First-principles data

Bi2Sb [C2/m]
functional: MACE-MPA-0 (machine-learned potential)
Hill-averaged shear modulus G_H: 8.83 GPa
E_VRH: 24.18 GPa

wurtzite HgSe
functional: Stillinger-Weber (force field)
Hill-averaged shear modulus G_H: 18.83 GPa
E_VRH: 50.37 GPa
elastic stiffness coefficient c11: 78.13 GPa
elastic stiffness coefficient c12: 40.25 GPa
elastic stiffness coefficient c13: 36.43 GPa
elastic stiffness coefficient c33: 81.94 GPa
experimental value: HgSe (F-43m): shear modulus 14.8 GPa (isotropic average of measured elastic constants)

Ge3Si [Cm]
functional: GGA-PBE
Hill-averaged shear modulus G_H: 50.92 GPa
E_VRH: 121.7 GPa
Poisson's ratio from the Hill-averaged bulk and shear moduli: 0.195
empirical-model Hv: 7.688 GPa
polycrystalline longitudinal sound velocity: 5.489 km/s

In2GaP3 [Cm, #8]
functional: MACE-MPA-0 (machine-learned potential)
Hill-averaged shear modulus G_H: 31.83 GPa
E_VRH: 82.60 GPa
Poisson's ratio from the Hill-averaged bulk and shear moduli: 0.297
empirical-model Hv: 4.807 GPa
polycrystalline longitudinal sound velocity: 5.012 km/s
S-wave velocity of the polycrystalline material: 2.691 km/s